Simulation summary

We ran PBE on Y2TaNbO8 (space group C222) (+1.2% uniaxial strain along [001]) and found that its lattice parameter along the a axis is 5.647 angstrom, its lattice constant b is 11.08 angstrom, its c lattice constant is 5.753 angstrom, its volumetric mass density is 5.349 g/cc, its mean NN distance is 2.026 angstrom and its smallest first-neighbour distance of yttrium is 2.165 angstrom.

When MnFeCo₂ (space group P2/m) (under uniaxial strain of +1% in the [100] direction) is calculated with MEAM (force field), the strain energy Es is 1.035 meV/atom and the σ_uniaxial (tensile > 0) is 2.872 GPa.

When In₃SbAs₂ (space group P3m1) is calculated with PBE0, the calculated energy gap is 0.0 eV.

When HfZrGe2O8 (space group P422) (+1.2% biaxial strain in the (001) plane) is calculated with PBE, the calculated Eg (direct) is 3.647 eV.

When WSSe (space group Pm) ((001) biaxial strain, ε = -2.4%) is calculated with PBE+D3(BJ) (remark: without LO-TO splitting), the maximum zone-center phonon frequency (no LO-TO splitting) is 429 cm⁻¹. Experimentally, WSSe (Janus 2H-type monolayer, P3m1) has a highest zone-centre phonon of 420 cm⁻¹ (monolayer, 298 K, Raman).

When ordered CdS₀.₅Se₀.₂₅Te₀.₂₅ (space group Pm) is calculated with PBE+D3(BJ), the average volume per atom is 28 Å3/atom.

We ran PBE0@PBE on Pd₃Nb₂Se₈ (space group Pbam) and found that its calculated Eg (direct) is 1.855 eV.

When CuGe₂Zn₃O₆ (space group P4mm) (lattice fixed to that of CuGe₂Sn₃O₆) is calculated with PBE, the maximum site-projected spin moment is 0.083 μB.

When CsPtGe₃ (space group I4mm) is calculated with r²SCAN (remark: doubtful: it includes the strain energy of another functional's geometry), the ΔHf is -0.1 eV atom⁻¹.

We ran PBEsol on ZrRuN2 (space group P4/mmm) (on the lattice of ZrCrN2) and found that its second-order elastic constant C12 is 341.8 GPa, its second-order elastic constant C13 is 150.5 GPa, its second-order elastic constant C33 is 685.4 GPa, its second-order elastic constant C44 is 35.70 GPa, its maximum site-projected spin moment is 0.311 μB and its Poisson's ratio (Hill) is 0.372.

When In₂MnSnTe₄ (space group I4̄2m) is calculated with PBEsol, the maximum site-projected spin moment is 4.033 μB.

When Ag2InGaS4 (space group I-4) (-1.6% uniaxial strain along [001]) is calculated with PBE, the lattice parameter along the a axis is 5.883 angstrom, the c lattice constant is 10.89 angstrom, the volumetric mass density is 4.656 g/cc, the mean NN distance is 2.403 angstrom, the smallest first-neighbour distance of gallium is 2.316 angstrom and the longest Ga bond length in the first coordination shell is 2.316 angstrom.

When GeSi3 (space group P3) is calculated with mBJ, the hole effective mass (harmonic mean over directions) is 0.258 mₑ.

We ran MACE-MPA-0 (machine-learned potential) on ordered RuCo₂In₀.₅Al₀.₅ (space group R3̄m) and found that its average volume per atom is 13 Å3/atom.

When scheelite-type barium molybdate is calculated with mBJ, the calculated Eg (direct) is 4.678 eV. As measured, it has an optical gap of 4.5 eV (scheelite, powder, ball-milled 5 h at 500 rpm, crystallite size 24 nm, UV-Vis absorption).

When Pb₃C₂Ge (space group P3m1) is calculated with r²SCAN, the average volume per atom is 23 Å3/atom.

We ran Stillinger-Weber (force field) on ordered Cd₀.₅Hg₀.₅Se₀.₅Te₀.₅ (space group Pmm2) (sheared by +1.8% between the [001] and [010] axes) and found that its strain energy Es is 0.753 meV/atom and its shear stress σs is 0.417 GPa.

When ordered Mg₀.₅Zn₁.₅CuO₃ (space group R3) is calculated with SevenNet-l3i5 (machine-learned potential), the min. optical phonon freq. at Γ (imag. as negative) is 61.16 cm⁻¹.

When CsCl-type rubidium bromide (under uniaxial strain of +2.25% in the [110] direction) is calculated with PW91, the me* is 0.32 mₑ.

We ran PBEsol on ScYAlN₃ (space group P3m1) and found that its ΔHf is -1.4 eV atom⁻¹.

When ordered Mg₀.₃₇₅Zn₀.₆₂₅O (space group P3m1) (sheared by +4.5% between the [112̄0] and [0001] axes) is calculated with PBEsol, the calculated energy gap is 1.3 eV.

When TaTiAl2 (space group I4/mmm) is calculated with PET-OMat-S (machine-learned potential) (remark: without LO-TO splitting), the maximum zone-center phonon frequency (no LO-TO splitting) is 306 cm⁻¹.

We ran PBEsol on ordered Rb₀.₅Na₀.₅HO (space group Pm) (under uniaxial strain of -2% in the [001] direction) (remark: without LO-TO splitting) and found that its maximum zone-center phonon frequency (no LO-TO splitting) is 3713 cm⁻¹.

When HfNbCr₂Mo₄ (space group P4/mmm) (under uniaxial strain of -1% in the [001] direction) is calculated with optB88-vdW (remark: doubtful: the average over energy may be far from the value at the Fermi level itself, and can even change the other way), the electronic density of states near the Fermi level (within about 0.2 eV) is 0.698 states/eV per atom.

When MgS (space group P63mc) (+1% biaxial strain in the (0001) plane) is calculated with PBEsol, the (0001) out-of-plane strain is -0.882 %.

When RuTiV₂O₈ (space group Imm2) is calculated with MACE-MPA-0 (machine-learned potential), the min. optical phonon freq. at Γ (imag. as negative) is 74.83 cm⁻¹.

When VMoN2 (space group P3m1) (-0.5% biaxial strain in the (0001) plane) is calculated with MACE-MPA-0 (machine-learned potential), the average volume per atom is 9 Å3/atom.

We ran r²SCAN on CaMg₂Bi₂ (space group P3̄m1) (under uniaxial strain of -1% in the [11̄00] direction) and found that its min. optical phonon freq. at Γ (imag. as negative) is 58.91 cm⁻¹.

When L12 Ni₃Pt (space group Pm3̄m) is calculated with PBE, the electronic density of states near the Fermi level (within about 0.2 eV) is 1.563 states/eV per atom, the spin polarisation of the electronic states near the Fermi level is -73.62 % and the maximum site-projected spin moment is 0.732 μB.

We ran PET-OMat-S (machine-learned potential) on CuPTe₂ (space group R3̄m) (remark: without LO-TO splitting) and found that its maximum zone-center phonon frequency (no LO-TO splitting) is 261 cm⁻¹.

When Ga2AlSb3 (space group P63mc) is calculated with PBE, the ΔHf is -0.1 eV atom⁻¹.

When CoAgAl₂ (space group P4/mmm) ((001) biaxial strain, ε = -3.6%) is calculated with PBEsol, the average volume per atom is 13 Å3/atom.